lithium niobium oxide (LiNb₃O₈) [P2₁/c, no. 14] | HSEsol (remark: of the electrons alone, at long wavelengths) | refractive index 2.20 | birefringence 0.0898
andradite garnet Ca₃Fe₂Si₃O₁₂ | vdW-DF-cx | elastic constant C33 263 GPa | elastic constant C44 75.6 GPa | elastic constant C66 75.6 GPa; vs experiment: C44 85 GPa (andradite, garnet, single crystal, 298 K, 96 mol% andradite)
orthorhombic CsPbBr₃ | DFT-r2SCAN | volume 41 Å³/atom; vs experiment: volume 39.83 Å³/atom (diffraction)
potassium niobium oxide (KNb₃O₈) [Cmcm, no. 63] | HSEsol | calculated least direct gap 4.30 eV
γ-WO₃ | r²SCAN+D4 | formation energy -2.3 eV/atom; vs experiment: formation enthalpy -201.45 kcal/mol, or -2.1839 eV/atom (298 K, yellow form)
kieserite-type FeSO₄·H₂O | PBE+D3 (remark: D3 may have made this false) | elastic constant C33 69.0 GPa | elastic constant C44 24.7 GPa | elastic constant C66 27.6 GPa
silver gallium telluride (AgGaTe₂) [I4̄2d, no. 122] | PBEsol, harmonic, on the crystal relaxed again in that (remark: without LO-TO splitting) | highest zone-center phonon frequency 200 cm-1
barium zinc fluoride (BaZnF₄) [Cmc2₁, no. 36] | RPBE | formation energy -3.0 eV/atom
thallium lead iodide (TlPbI₃) [Cmcm, no. 63] | DFT-r2SCAN | cohesive energy 2.50 eV per atom
θ-CuAl₂ | rVV10 | isotropic shear modulus 36.9 GPa | isotropic Young's modulus 98.2 GPa | isotropic Poisson's ratio 0.332 | elastic constant C11 168 GPa | elastic constant C12 67.7 GPa | elastic constant C13 55.0 GPa; vs experiment: shear modulus 41.4 GPa (4.2 K, ultrasonic pulse-echo), Young's modulus 110 GPa, Poisson's ratio 0.34 (4.2 K, ultrasonic pulse-echo)
chalcopyrite CuGaS2 [I-42d] | r²SCAN+D3 | lattice constant a 5.291 Å | lattice constant c 10.459 Å; vs experiment: a = 5.36, c = 10.49 Å (tetragonal)
fluorite-type AuGa₂ | vdW-DF3-opt2 | elastic constant C33 85.2 GPa | elastic constant C44 22.1 GPa | elastic constant C66 22.1 GPa
1T-TiSe₂ | revPBE+D3 | formation energy -1.1 eV/atom
Mo₂BC [Cmcm, no. 63] | revPBE | isotropic shear modulus 183 GPa | isotropic Young's modulus 458 GPa | isotropic Poisson's ratio 0.253 | elastic constant C11 512 GPa | elastic constant C12 199 GPa | elastic constant C13 207 GPa; vs experiment: Young's modulus 460 GPa (orthorhombic)
cubic Laves phase LaAl₂ | BEEF-vdW | elastic constant C33 143 GPa | elastic constant C44 43.5 GPa | elastic constant C66 43.5 GPa
YCd₄O(BO₃)₃ [Cm, no. 8] | BLYP | formation energy -2.1 eV/atom